| formula | space group | system | method | average volume per atom [Å3/atom] | observed |
|---|---|---|---|---|---|
| tetragonal strontium tin oxide | I4/mcm | at 1.5 gigapascals | rigid-ion Morse (force field) | 13.3 | SrSnO3 (Pnma) at ambient pressure: volume 13.07 Å³/atom (diffraction) |